Simulation summary

When Cs2UO2Cl4 (C2/m) (+3% biaxial strain in the (010) plane) is calculated with r2SCAN+SOC, the mean atomic volume is 30.8 Å³ per atom. As measured, unstrained Cs2UO2Cl4 (C2/m) has a volume of 29.24 Å³/atom (diffraction).
When MoNiPtV (Pmmm, no. 47) is calculated with HSE06 (remark: doubtful: it includes the strain energy of another functional's geometry), the formation enthalpy is -0.27 eV/atom.
When Ge10PbSn5 (P3m1, no. 156) (+1% biaxial strain in the (0001) plane) is calculated with optB88-vdW, the D(E) averaged from about 0.4 eV below to about 0.4 eV above E_F is 0.120 states/eV per atom.
When Sb2S3 (R-3c) is calculated with PET-OMAD-S (machine-learned potential) (remark: doubtful: it relaxed to a cell whose proportions differ from the given one's by over 8%), the formation enthalpy is -0.21 eV/atom. Measurements on Sb2S3 (amorphous) find a formation enthalpy of -35.2 kcal/mol, or -0.305 eV/atom (298 K, orange form).
When Hg3Se4Te2Zn3 (P3m1, no. 156) is calculated with PET-MAD-S 1.6 (machine-learned potential), the mean atomic volume is 27.9 Å³ per atom.
When KLaO6SnZr (I-4, no. 82) (-2% biaxial strain in the (110) plane) is calculated with HSE06@PBE, the calculated VBM–CBM gap is 6.32 eV.
When AlInIr2Mg2Ti2 (P-4m2, no. 115) (+1% biaxial strain in the (001) plane) is calculated with GW (G0W0 from PBEsol), the calculated E_g^dir is 1.361 eV and the median energy of optical excitations is 2.942 eV.
We ran r2SCAN+D4 on BiInS3 (R3m, no. 160) (on the lattice of BiInSe3) (remark: doubtful) and found that its directional harmonic mean hole mass ⟨1/m_h*⟩⁻¹ is 1.137 m0.
When AgAuPd4Sn4 (Pm, no. 6) is calculated with MACE-MPA-0 (machine-learned potential), the arithmetic mean of the Voigt and Reuss shear moduli is 22.52 GPa, the Young's modulus (Voigt–Reuss–Hill average) is 62.35 GPa, the Poisson's ratio from the Hill-averaged bulk and shear moduli is 0.384, the speed of sound (longitudinal, polycrystalline) is 3.467 km/s, the aggregate shear-wave velocity V_S is 1.503 km/s and the elastic-constant Debye temperature T_D is 186.0 K.
When ZrMoWO8 (Cm) (+1.5% uniaxial strain along [010], other dimensions held) is calculated with SevenNet-0 (machine-learned potential), the strain-induced change in total energy is 1.071 meV/atom and the longitudinal stress in uniaxial tension (+) or compression (−) is 1.326 GPa.
When B8 beryllium selenide (at 8 GPa) is calculated with HISS, the conduction-band effective mass is 0.37 m0.
When Co7Fe2Pt3 (Cm, no. 8) is calculated with r2SCAN (remark: doubtful: it relaxed to a cell whose proportions differ from the given one's by over 8%), the net magnetic moment μ is 1.72 μB per atom.
When Sb2Se2Te (R-3m, no. 166) is calculated with HSE06+D3, the a-axis length is 4.089 Å, the unit-cell parameter c is 29.71 Å, the D_calc is 6.127 g cm⁻³, the nearest-neighbor distance averaged over all atoms is 2.856 Å, the shortest bond length from Te to its first coordination sphere is 3.126 Å and the d_max from Te to its first coordination shell is 3.126 Å. In the lab, it shows a = 4.12, c = 29.5 Å (hexagonal, single crystal, approximate, end of single-phase solid solution range).
We ran r2SCAN on IrO8Ti2W (Cmm2, no. 35) and found that its a-axis length is 6.622 Å, its unit-cell parameter b is 6.663 Å, its unit-cell parameter c is 5.888 Å, its D_calc is 7.666 g cm⁻³, its nearest-neighbor distance averaged over all atoms is 1.943 Å and its shortest bond length from Ti to its first coordination sphere is 1.885 Å.
We ran r2SCAN on Cu3Mg3P4 (P-43m, no. 215) and found that its calculated VBM–CBM gap is 0.00 eV.
We ran SCAN+rVV10 on V2Se3Te (P-6m2) and found that its net magnetic moment μ is 0.34 μB per atom.